Compound  Symmetry  System  Method  Remark  Result  expt.
Si2W  -  film with its surfaces parallel to the (001) planes, thickness of about 12 Å, with substitution of the outermost Si by As  r²SCAN  -  work function φ 5.0 eV  -
MgCd3S2Se2  Cm  (010) surface, 6.3 Å film  PBEsol  -  mean nearest-neighbor separation 2.481 Å; vertical distance between the film's topmost and bottommost nuclei 4.683 Å; minimum interatomic distance 2.388 Å  -
FLi2MnO2  Cc  (010) face, 13.1 Å thick film  MS2  -  net spin moment 0.7 Bohr magnetons per atom  -
CoMnV2  P4/mmm  -  PBEsol  -  C11 383.1 GPa; C12 151.9 GPa; C13 173.3 GPa; C33 349.3 GPa; C44 81.90 GPa; ν (Hill average) 0.327  -
ordered GaP0.5As0.5  P3m1  (11-20) face, 7.8 Å thick film  HSE06@PBE  -  CBM depth below vacuum 3.5 eV  -
alpha-GeSe  -  2D form, number of layers: 4  PBE0@PBE  -  calculated direct gap Eg,dir 1.976 eV  GeSe (Pnma): smallest direct gap 1.52 eV (nanostructure, 4 layers, diffuse reflectance)
BaCd2P2  P-3m1  Sn-on-P substitution (Sn_P), 1-in-12 replacement  r2SCAN+rVV10  -  calculated widest DOS gap near the Fermi level EF 0.643 eV; calculated HOMO-LUMO energy gap ΔEHL 0.000 eV  undoped BaCd2P2 (P-3m1): band gap 1.51 eV (extrapolated with Varshni's formula, for 0 K, by photoluminescence)
GaK3P2  C2/c  -  optB88-vdW  -  effective mass of electrons 0.33 mₑ  -
Al  -  (0001) film, about 12 Å thick, with Ni for the outermost Al  PBE  -  work function φ 4.6 eV  -
Cu2O  Pn-3m  neutral Cu vacancy, 24-atom cell  PBE+D3(BJ)  -  calculated widest DOS gap near the Fermi level EF 0.594 eV; calculated HOMO-LUMO energy gap ΔEHL 0.000 eV  undoped Cu2O (cubic, Pn-3m): band gap 2.17 eV (298 K)
TiIrO4  P21/c  -  MACE-MPA-0 (machine-learned potential)  without LO-TO splitting  ω_max(Γ) 596 cm^-1  -
hexagonal BaCl2  -  (10-10) face, 20.7 Å thick film  PBE0@PBE  -  CBM depth below vacuum 1.5 eV  -
Sn2GeSi  Cm  -  rSCAN  doubtful  mean Fermi velocity ⟨vF⟩ 8.896 10⁵ m/s  -
ordered LiGa0.5Al0.5O2  C2/m  Si-on-Ga substitution (Si_Ga), 1-in-4 replacement  PBEsol  -  lattice constant a 9.757 Å; cell parameter along the b axis 2.867 Å; c-axis lattice parameter 4.965 Å; average bond length at the dopant site (6 nearest neighbors) 1.823 Å; per-atom volume change ΔV/V0 1.023 %  -
B4 MgSe  -  (10-10) face, 14.6 Å thick film  PBE+D3(BJ)  -  ionization potential (IP) 6.2 eV  -
ordered Hf0.25Zr0.75Se2  P-3m1  -  r2SCAN+rVV10  doubtful: it includes the strain energy of another functional's geometry  formation energy -1.6 eV atom⁻¹  -
chalcopyrite MgN2Si  -  neutral Mg on the Si site (Mg_Si), 32-atom simulation cell  r²SCAN  -  cell spin magnetic moment 2 Bohr magnetons; largest on-site spin moment 0.262 Bohr magnetons  -
ordered In0.5GaAl0.5O3  Cm  Si-on-Ga substitution (Si_Ga) (site 1 of 2), 1-in-6 replacement  PBEsol  -  lattice constant a 12.50 Å; cell parameter along the b axis 3.071 Å; c-axis lattice parameter 5.944 Å; average bond length at the dopant site (4 nearest neighbors) 1.665 Å; per-atom volume change ΔV/V0 0.337 %  -
Cd6S3SeTe2  P31m  -  PBE  -  lattice constant a 7.591 Å; c-axis lattice parameter 7.176 Å  -
HfKLiN2  Pmm2  neutral Hf vacancy defect (Vac_Hf), 30-atom simulation cell  PBE  -  mean outward relaxation of the nearest neighbours around the defect 0.398 Å; maximum change in position of a host atom 0.849 Å  -
Na2OSb2Ti2  I4/mmm  Mg-on-Na substitution (Mg_Na), 10% Mg substitution  vdW-DF-C09  -  DOS within ~0.4 eV of EF 0.487 states/eV per atom  -
Sc3In2N5  I4/mmm  (110) surface, 4.6 Å film  PBE  -  surface energy γ 0.9 J m⁻²  -
CdHg2Se3  P3m1  -  Stillinger-Weber (force field)  -  average volume per atom 28 Å3/atom  -
IrO4W  Cmmm  (010) face, 6.7 Å thick film  SevenNet-l3i5 (machine-learned potential)  -  surface energy γ 0.9 J m⁻²  -